Computed values

With GGA-PBEsol, we obtain for TaNb3Cr8 (space group P3m1, No. 156) a density of states within about 0.4 eV of the Fermi level of 1.035 states/eV per atom and an energy of mixing from TaCr2 and NbCr2 in the P63/mmc structure of -0.049 meV/atom.

Calculations on InAlSb2 (space group R3m) with GGA-PBE yield a lattice constant a of 4.545 Å, a lattice constant c of 22.28 Å, a density of 4.815 g/cm³, a mean distance to the nearest neighbour of 2.740 Å and a shortest distance between two atoms of 2.692 Å.

As measured, bulk C (diamond, Fd-3m) has a smallest direct gap of 7.02 eV (single crystal, 295 K, reflectance). Calculations on the (110) surface of C (space group Fd-3m) (5.0 Å film, hydrogen-capped) with HSE06@PBE yield a calculated smallest direct gap of 3.170 eV.

As measured, Na2LiAlF6 (P21/c) has a volume of 10.65 Å³/atom (diffraction). With SevenNet-0 (machine-learned potential), we obtain for Na2LiAlF6 (space group Fm-3m, No. 225) a volume of 11.3 Å³/atom.